Calculated properties

| Crystal | Space group | System | Method | Remark | Result | measured |
|---|---|---|---|---|---|---|
| Ta₃Co₂Au₂ | No. 139 | - | DFT-r2SCAN | - | rigidity modulus 62 GPa; Young's modulus (Y) 168 GPa | - |
| Bi23MoAs8Te24 | P1 | - | r2SCAN+rVV10 | - | formation energy per atom -0.12 eV/atom | - |
| Be₄ThN₄ | No. 97 | - | DFT-r2SCAN | - | formation energy per atom -1.07 eV/atom | - |
| RhBO₃ | No. 167 | - | B3LYP | - | calculated E_g^dir 3.42 eV; calculated fundamental gap including spin–orbit effects 3.34 eV; D_calc 5.83 g/cm³; energy relative to competing phases -50 meV atom⁻¹ | - |
| ThTeSe | No. 62 | - | DFT-r2SCAN | - | bulk modulus B_0 80 GPa | - |
| MgZn2Te3 | I-4m2 | - | r2SCAN+rVV10 | - | calculated E_g 2.06 eV | - |
| GeSiSe4 | I-4 | As on Se's site | the study of a defect (r2SCAN, along one configuration coordinate) | - | acceptor emission bandwidth at RT 0.42 eV; Huang–Rhys parameter S of the defect center 22.2 | - |
| Re₂B₃ | No. 166 | - | DFT-r2SCAN | - | cell volume per atom 9.6 Å³/atom | - |
| BaSr3Ag4 | Pm | (101) surface | DFT-r2SCAN | on the Sr side of (101), N next to Ba and Sr, H to Ag and Ba | kinetic barrier to dissociation of surface-bound NH₃ with the r2SCAN meta-GGA 0.88 eV; dissociative adsorption barrier of gas-phase NH₃ (r2SCAN) 0.18 eV; transition-state (TS) energy for NH₃ splitting at the r2SCAN level 0.18 eV | - |
| Pt₂Zn | No. 164 | - | DFT-r2SCAN | - | net spin moment 0.00 Bohr magnetons per atom | - |
| InGaS₃ | No. 159 | - | r2SCAN+rVV10 | - | sliding barrier ΔE_slide 0.47 meV Å⁻² | - |
| Pt₂Sb₃Te | No. 7 | - | r2SCAN+rVV10 | - | bulk modulus B_0 114 GPa | - |
| Pb4SiS5 | P1 | - | DFT-r2SCAN | - | calculated E_g 1.02 eV | - |
| Ag₂HgSiTe₄ | No. 111 | - | r2SCAN+rVV10 | - | rigidity modulus 12 GPa; Young's modulus (Y) 33 GPa | - |
| MgCu₂Si₂(102) surface | No. 139 | - | DFT-PBEsol | - | WF 4.27 eV | - |
| Na₁₂Nb₄O₁₅(O₂) | No. 1 | - | DFT-r2SCAN | - | self-trapped hole level depth 2.70 eV; E_ST(h⁺) 1.33 eV | - |
| ordered K₁.₅Na₀.₅Zn₆O₇ | No. 6 | - | r2SCAN+rVV10 | - | cell volume per atom 12.9 Å³/atom | - |
| HoNi₆Pt₂₄Pb | No. 221 | - | DFT-r2SCAN | 4f moments left out | net spin moment 0.10 Bohr magnetons per atom | - |
| BaZn(PO₄)F | No. 33 | - | DFT-r2SCAN | - | formation energy per atom -2.79 eV/atom | - |
| FeSn₂₂SbO₄₈ | No. 35 | - | DFT-r2SCAN | the magnetic order is undecided | net spin moment 0.07 Bohr magnetons per atom | - |
| ordered Cs₀.₅Rb₀.₅Ta₂O₅F | No. 119 | - | DFT-r2SCAN | - | D_calc 6.51 g/cm³; energy relative to competing phases -1 meV atom⁻¹; atomization energy per atom 6.64 eV/atom | - |
| CaBi₂O₄ | No. 15 | - | DFT-r2SCAN | - | D_calc 7.01 g/cm³; energy relative to competing phases -13 meV atom⁻¹; atomization energy per atom 4.45 eV/atom | - |
| MgMo₃Se₄ | No. 1 | - | DFT-r2SCAN | - | cell volume per atom 20.5 Å³/atom | - |
| SrBr₂ | No. 164 | - | r2SCAN+rVV10 | - | D_calc 3.74 g/cm³; energy relative to competing phases 64 meV atom⁻¹; atomization energy per atom 4.00 eV/atom | SrBr2 (P4/n): cohesive energy 271.8 kcal/mol (298 K); SrBr2 (tetragonal, P4/n): density 4.216 g/cm³ (298 K) |
| Ge₂Si₅H₂ | No. 63 | - | r2SCAN+D4 | - | net spin moment 0.00 Bohr magnetons per atom | - |
| Sm₃AlO₆ | No. 14 | - | r2SCAN+rVV10 | 4f moments left out | net spin moment 0.00 Bohr magnetons per atom | - |
| rutile GeO₂ | No. 136 | - | DFT-HSE06 | - | calculated E_g^dir 3.82 eV | band gap 4.68 eV (rutile) |
| η-Fe₅Si₃ | - | - | DFT-r2SCAN | - | cell volume per atom 11.4 Å³/atom | volume 11.58 Å³/atom (diffraction) |
| RbSc13Ti6S32 | P2/m | - | r2SCAN+rVV10 | - | net spin moment 0.00 Bohr magnetons per atom | - |
| Sr₂CeRuO₆ | No. 14 | - | DFT-r2SCAN | - | formation energy per atom -2.73 eV/atom | - |
| HfZr₂Ge(100) surface | No. 86 | - | DFT-PBEsol | - | specific surface energy 2.02 J/m² | - |
| olivine-type BeAl₂O₄ | - | - | DFT-r2SCAN | - | cell volume per atom 8.1 Å³/atom | volume 8.14 Å³/atom (diffraction) |